DFT results

Measurements on AgBiS2 (alloy, Fm-3m) find a band gap of 0.79 eV (photothermal deflection spectroscopy). Calculations on AgBiS$_{2}$ (space group R$\bar{3}$m, rhombohedral) with HSE06@PBE yield a computed band gap of 1.07 eV.

Experiment gives PtNi3 (Pm-3m) a saturation moment per atom of 0.38 μB (Cu3Au type (L1_2), ordered, annealed, ordered; extrapolated to 0 K). Calculations on L12 PtNi3 (space group Pm-3m) with r²SCAN yield a net magnetic moment of 0.73 μB per atom.

With BLYP+D3, we obtain for a free-standing 2D crystal of In$_{2}$SeS (space group R3m, rhombohedral) (N = 4 layers) (remark: doubtful) an ionization potential of 5.48 eV.

When SnO2 (P42/mnm) is measured, the band gap is 3.6 eV (bulk). Calculations on SnO2 (space group P42/nmc) with GGA-PBE yield a computed smallest direct gap of 0.832 eV.

Calculations on the (001) surface of CoPt (space group Pmma) (9.1 Å film) with AM05 yield a density of states within about 0.2 eV of the Fermi level of 1.311 states/eV per atom, a spin polarisation near the Fermi level of -67.85 % and a largest spin moment on one atom of 1.934 μB.

Calculations on the (010) surface of SnSiO4 (space group P21212) (7.4 Å film) with r²SCAN+rVV10 (remark: doubtful: it includes the strain energy of another functional's geometry) yield a surface energy of 1.45 J/m².

Calculations on Ni$_{2}$GeSi (space group Pmc2$_{1}$, orthorhombic) with LDA yield a lattice constant a of 3.362 Å, a lattice constant b of 5.599 Å, a lattice constant c of 5.184 Å, a density of 7.424 g/cm³, a mean distance to the nearest neighbour of 2.273 Å and a shortest distance between two atoms of 2.250 Å.

In the lab, bulk ZnO (P63mc) shows a band gap of 3.2 eV (300 K). Calculations on the (001) surface of rock-salt ZnO (space group Fm-3m) (19.2 Å film) with vdW-DF-cx yield a computed smallest direct gap of 2.327 eV.

With GGA-PBEsol, we obtain for the (11$\bar{2}$0) surface of MnSb (space group P6$_{3}$/mmc, hexagonal) (t$_{film}$ = 4.0 Å) a net magnetic moment of 1.43 μB per atom.

Experimentally, GaSe (P63/mmc) has a smallest direct gap of 1.97 eV (powder, diffuse reflectance). Calculations on 2H beta-GaSe with PBE0@PBE yield a computed smallest direct gap of 2.299 eV.

With SCAN, we obtain for GaBP$_{2}$ (space group P3m1, trigonal) a mean electron effective mass of 0.32 electron masses.

With GGA-PBE, we obtain for the (010) surface of Mo2C (space group Pbcn) (6.1 Å film) a density of states within about 0.2 eV of the Fermi level of 0.783 states/eV per atom.

In the lab, SrB6 (Pm-3m) shows a work function of 2.67 eV (thermionic emission). Calculations on the (110) surface of SrB$_{6}$ (space group Pm$\bar{3}$m, cubic) (t$_{film}$ = 8.9 Å) with r²SCAN yield a work function of 4.91 eV.

With GGA-PBEsol, we obtain for Pb substituting for Al (next to 4 Sb) in Al4AsSb3 (space group Amm2) (1 in 16) a computed widest gap near the Fermi level of 0.277 eV and a computed gap between filled and empty levels of 0.000 eV.

Calculations on Fe$_{3}$Co$_{2}$Ni (space group P2/m, monoclinic) with PW91 yield a net magnetic moment of 2.12 μB per atom.

With MACE-MPA-0 (machine-learned potential), we obtain for the (010) surface of Li$_{2}$TaNbN$_{4}$ (space group C2/m, monoclinic) (t$_{film}$ = 4.6 Å) a surface energy of 2.03 J/m².